With HSE06@PBE, we obtain for anatase HfO2 in #141 a calculated band gap of 6.29 eV. Experimentally, HfO2 (phase not stated) has a band gap of 5.78 eV.
With HSE06@PBE, we obtain for corundum-type Ga2O3 (+1.6% (0001) biaxial strain) a calculated smallest direct gap of 4.177 eV. Experiment gives unstrained Ga2O3 (α (corundum), R-3c) a smallest direct gap of 5.3 eV.
With DFT-PBE, we obtain for B2O5Pb2 in #2 a formation energy of -1.90 eV per atom.
Calculations on TaTe4 in #124 (-3.6% (001) biaxial strain) with PET-MAD-S 1.6 (machine-learned potential) yield a volume of 28.2 Å³ per atom. As measured, unstrained TaTe4 (P4cc) has a volume of 28.89 Å³/atom (diffraction).
With DFT-PBEsol, we obtain for layered LiNiO2 in #166 (+1.6% (0001) biaxial strain) a strain normal to the (0001) plane of -1.123 %.
With r²SCAN+D3(BJ), we obtain for SSeSn in #186 (pressurized to 1 GPa) a lattice constant a of 3.657 Å, a lattice constant c of 12.10 Å, a density of 5.444 g/cm³, a mean distance to the nearest neighbour of 2.666 Å and a mean distance from the Sn site to its 6 nearest neighbours of 2.680 Å.
With DFT-PBEsol, we obtain for MgZn5S4Te2 in P3m1 (+3% biaxial strain in the (0001) plane) a mean electron effective mass of 0.14 electron masses.
Calculations on GeO8W3 in #47 (in the Sn3GeO8 lattice) with r²SCAN+rVV10 yield a density of states within about 0.4 eV of the Fermi level of 0.606 states/eV per atom.
Calculations on LaAlSi2O7 in C2 with revPBE (remark: doubtful) yield a hole mass (harmonic mean over directions) of 1.664 m_e.
Calculations on C40 CrSi2 (uniaxial strain ε = +1.2% along [0001]) with rSCAN yield a mean electron effective mass of 0.89 electron masses. When unstrained CrSi2 (C40, P6222) is measured, the electron mass is 7 m_e (density-of-states, approximate).
Calculations on HfCoSiGe in Pm with DFT-PBE yield a calculated band gap of 0.00 eV.
Calculations on PdS2Te2V in #10 with PET-OMat-S (machine-learned potential) yield a shear modulus (Hill average) of 21.30 GPa, a Young's modulus (Hill average) of 52.67 GPa, a Poisson's ratio (Hill average) of 0.236, a longitudinal speed of sound in a polycrystal of 3.243 km/s, a transverse speed of sound in a polycrystal of 1.906 km/s and an elastic Debye temperature of 222.8 K.